{"formula": "Li2PdO3", "sg": "C2/m, No. 12", "experiment": "band gap = 2.29 eV (UV-vis diffuse reflectance)", "xc": "HSE06", "calculated smallest direct band-gap energy Eg,dir [eV]": 3.39}
{"formula": "NbPtSi", "sg": "Pnma", "xc": "r²SCAN", "shear modulus of elasticity [GPa]": 91, "tensile modulus [GPa]": 241}
{"formula": "Ca2PdIn8", "sg": "P4/mmm, No. 123", "xc": "r²SCAN", "total magnetic moment per atom [μ_B/atom]": 0.00}
{"formula": "(011)-oriented Ca2AuN surface", "sg": "Cmcm, No. 63", "xc": "r²SCAN", "E_surf [J/m^2]": 0.78}
{"formula": "Na5GdMo4O16", "sg": "I4_1/a, No. 88", "case": "neutral Mo-site vacancy, Mo-rich limit", "xc": "r²SCAN", "E_form [eV]": 11.97}
{"formula": "Zr3Te2", "sg": "I4/mmm, No. 139", "xc": "rev-vdW-DF2", "calculated energy gap [eV]": 0.00}
{"formula": "(112)-oriented GdPd2Si2 surface", "sg": "I4/mmm, No. 139", "xc": "r²SCAN", "E_surf [J/m^2]": 1.42}
{"formula": "LaLuO3", "sg": "Pnma", "case": "(100) surface", "xc": "HSE06, as a correction to r2SCAN", "E_vac − EC (HSE06) [eV]": 0.13, "IP_HSE06 [eV]": 6.46}
{"formula": "Bi15PdSc16S48", "sg": "P1, No. 1", "xc": "r²SCAN", "remark": "the magnetic order is undecided", "maximum magnetic moment on an individual atom [μB]": 0.42, "μ_0M_s [T]": 0.01, "FM stabilisation energy against the most favourable competing order [meV per magnetic atom]": 0.0}
{"formula": "Rb3PbF6", "sg": "P21/c", "xc": "HSE06", "calculated energy gap [eV]": 1.42}
{"formula": "Mg2MnNb2O8", "sg": "C2/c", "xc": "r²SCAN", "calculated density [g/cm^3]": 4.71, "energy above the convex hull of competing phases [meV atom⁻¹]": 5, "cohesive energy Ec [eV atom⁻¹]": 6.08}
{"formula": "cubic antiperovskite Mn3InN", "experiment": "saturation moment per atom = 0.618 μB (perovskite, ferromagnetic, per Mn atom)", "xc": "r2SCAN+rVV10", "maximum magnetic moment on an individual atom [μB]": 3.25, "μ_0M_s [T]": 0.60, "absolute DOS spin polarization at EF [%]": 13, "FM stabilisation energy against the most favourable competing order [meV per magnetic atom]": -94}
{"formula": "Zr2Ti2Co2Al5", "sg": "P2/m", "xc": "r²SCAN", "calculated density [g/cm^3]": 4.85, "energy above the convex hull of competing phases [meV atom⁻¹]": 165, "cohesive energy Ec [eV atom⁻¹]": 4.78, "D(EF) [per eV per atom]": 0.40}
{"formula": "Ti8C7", "sg": "Fm-3m, No. 225", "xc": "r²SCAN", "calculated energy gap [eV]": 0.00}
{"formula": "(20-23)-oriented Ti4SiN2 surface", "sg": "P6_3/mmc, No. 194", "xc": "r²SCAN", "E_surf [J/m^2]": 2.13}
{"formula": "Sc3SnN2", "sg": "P63/mmc", "case": "(10-10) surface", "xc": "r²SCAN", "E_surf [J/m^2]": 1.35}